* InSe [C2/m], -1% biaxial strain in the (100) plane: HSE06+D3 lattice parameter a 11.57 Å, unit-cell parameter b 4.033 Å, lattice constant c 5.057 Å, ρ_calc 5.803 g/cm3, average nearest-neighbor distance ⟨d_NN⟩ 2.658 Å, min. Se–1NN distance 2.658 Å; vs experiment: unstrained InSe (phase not stated): density = 5.55 g/cm³
* Fe2Lu2O3Se2 [I4/mmm]: DFT (r2SCAN) magnetic moment per atom 0.89 μ_B/atom
* Mo5Ni2Ru3 [Cm], at a pressure of 10 GPa: BLYP near-Fermi-level density of states (DOS, window half-width ≈ 0.2 eV) 0.919 states/eV per atom
* CoFeNi [P3m1], using the RuCoNi cell parameters: DFT-PBEsol magnetic moment per atom 1.69 μ_B/atom; vs experiment: unstrained Fe0.3333Co0.3333Ni0.3333 (alloy, Fm-3m): saturation moment per atom = 1.7 μB (5 K, SQUID magnetometry)
* AlBPSb [P-4m2]: DFT-PBEsol near-Fermi-level density of states (DOS, window half-width ≈ 0.4 eV) 0.191 states/eV per atom
* Au9Bi2In3Sb [R3]: DFT (r2SCAN) mean atomic volume 22.9 A^3/atom
* AtTl [Fm-3m]: DFT-PBEsol average electron effective mass 0.22 m_0
* monoclinic benzene (C6H6) [P21/c], -3% biaxial strain in the (001) plane: r2SCAN+D3(BJ) (remark: doubtful) directionally averaged hole effective mass (harmonic mean) 2.159 m_0
* Al2B2Fe2Pd [Cmmm], (001) in-plane biaxial strain of -2.4%: PBEsol+DMFT largest screened d-shell local moment in the paramagnetic phase 0.663 Bohr magnetons, largest equal-time local magnetic moment of any d shell 1.766 Bohr magnetons, quasiparticle mass enhancement 2.007
* C4H5N3O2 [P1], ε_[010] = +2%, uniaxial: SOGGA directionally averaged hole effective mass (harmonic mean) 1.808 m_0
* AgNiI4 [C2], +1.5% shear strain between [010] and [100]: PET-OMat-S+D3(BJ) (machine-learned potential) (remark: doubtful) E_strain 0.164 meV per atom, shear stress τ 0.123 GPa
* Cs2F4Ni [I4/mmm]: hybrid DFT (HSE06) enthalpy of formation -2.68 eV atom⁻¹
* Cu2O2ScSe2Y [P4mm]: WC (remark: doubtful: it includes the strain energy of another functional's geometry) enthalpy of formation -1.99 eV atom⁻¹
* Ti5Ge2Si3 [P2/m]: LAK near-Fermi-level density of states (DOS, window half-width ≈ 0.2 eV) 0.472 states/eV per atom
* AlCu4Y5 [P4/mmm], using the Sc5Cu4Al cell parameters: DFT (r2SCAN) near-Fermi-level density of states (DOS, window half-width ≈ 0.2 eV) 0.458 states/eV per atom, isotropic shear modulus μ (Hill approximation) 52.62 GPa, aggregate Young's modulus Y (VRH) 141.2 GPa, C11 190.3 GPa, C12 124.8 GPa, C13 129.7 GPa
* As4PbS8 [F-43m], at a pressure of 4.5 GPa: PBEsol+D3 mean atomic volume 20.9 A^3/atom
* Mg2MnWO6 [P21/c], spins alternating (001) planes: hybrid DFT (HSE06) theoretical E_g 2.15 eV
* Ca2Se2Te [I4/mmm], using the Ba2TeSe2 cell parameters: DFT-PBEsol median optical transition energy 3.476 eV
* As2NNi2Sr2 [C2/m], ε_[001] = -1%, uniaxial: DFT (r2SCAN) largest As–ligand distance in the first coordination shell 2.374 Å, mean strain normal to the load axis 0.216 %
* Mn2NbW [P4/mmm], P4/mmm configuration, 33% heteroatomic pairs: RPA@r2SCAN E − E(Fm-3m ordering) 3.816 meV per atom
* LaLuO3 [P3m1], ε_[11-20] = -0.75%, uniaxial: PET-OMAD-S (machine-learned potential) (remark: doubtful: it relaxed to a cell whose proportions differ from the given one's by over 8%) E_strain 0.532 meV per atom, uniaxial stress σ (positive in tension) -1.360 GPa
* L10 RhV, shear strain of +2.25% between the [110] and [001] directions: DFT (LDA) near-Fermi-level density of states (DOS, window half-width ≈ 0.2 eV) 1.062 states/eV per atom, mean magnitude of the group velocity on the Fermi surface 4.536 10⁵ m/s, E_strain 2.914 meV per atom, shear stress τ 3.198 GPa
* AsGa2N [R3m], (0001) in-plane biaxial strain of +0.8%: SevenNet-0 (machine-learned potential) mean atomic volume 18.1 A^3/atom
* C4H6As10 [P21/c], at a pressure of 0.5 GPa: DFT (r2SCAN) theoretical E_g 0.32 eV
* Co3Cu [Pmmn]: DFT (LDA) near-Fermi-level density of states (DOS, window half-width ≈ 0.4 eV) 1.100 states/eV per atom, spin polarisation near the Fermi level -64.20 %, highest spin moment of any atom 1.571 Bohr magnetons
* O5Sc2Ti [Cmcm]: DFT-PBEsol mean atomic volume 12.4 A^3/atom
* As2Ga4In3P5 [R3m], (0001) biaxial strain, ε_∥ = +3%, ε_⊥ = 0: PET-MAD-S 1.6 (machine-learned potential) E_strain 19.93 meV per atom, average in-plane stress (σ_xx + σ_yy)/2 (tensile > 0) 4.294 GPa
* Ga2Y3Zn [I4/mmm], I4/mmm configuration, 67% heteroatomic pairs: DFT (r2SCAN) near-Fermi-level density of states (DOS, window half-width ≈ 0.4 eV) 0.509 states/eV per atom, E − E(P4/mmm ordering) -8.377 meV per atom
* Mn4SnSb3 [P-6m2], spins up-up-down: DFT (r2SCAN) (remark: doubtful) ΔE vs. the calculation with initially parallel spins 126.2 meV per Mn atom
* CuPN2 [I-42d], +1.2% biaxial strain in the (001) plane: hybrid DFT (HSE06) mean atomic volume 9.7 A^3/atom
* Fe5Co3NiPd [Cm], -0.75% uniaxial strain along [010]: DFT-PBEsol lattice parameter a 11.88 Å, unit-cell parameter b 4.010 Å, lattice constant c 4.971 Å, ρ_calc 9.010 g/cm3, average nearest-neighbor distance ⟨d_NN⟩ 2.391 Å, min. Pd–1NN distance 2.477 Å
* Ag3AuHg2O8 [P-1], ε_[100] = +2%, uniaxial: hybrid DFT (HSE06) largest Hg–ligand distance in the first coordination shell 2.592 Å, mean strain normal to the load axis -0.683 %